* Gd(NO3)(OH)2 (space group P21): PBE lattice parameter a 6.480 Å, lattice constant b 3.758 Å, cell parameter along the c axis 7.920 Å, interaxial angle β 95.54 degrees
* Pd2ZrSn (space group Fm-3m): LDA lattice parameter a 6.492 Å; vs observed: a = 6.561 Å (cubic MnCu2Al-type full Heusler, 300 K, powder XRD)
* CaB3O3(OH)5·4H2O (space group P21/c): r²SCAN+rVV10 energy required to separate the solid into free neutral atoms 4.62 eV per atom
* α-LiZnPO$_4$: BLYP ε$_∞$ 2.64
* η-Ti$_4$Ni$_2$O: r²SCANh cell volume per atom 12.8 Å³/atom; vs observed: volume 12.98 Å³/atom (diffraction)
* monoclinic TaNi$_3$ (space group P2$_1$/m, monoclinic): MS2 magnetization M 0.00 μB/atom
* skutterudite CoAs3 (space group Im-3): AM05 cell volume per atom 16.9 Å³/atom; vs observed: volume 17.20 Å³/atom (diffraction)
* wurtzite BeO (space group P63mc), on the r2SCAN structure: DD-r²SCANH theoretical lowest direct bandgap 11.73 eV; vs observed: band gap 10.5 eV (300 K, average over anisotropy)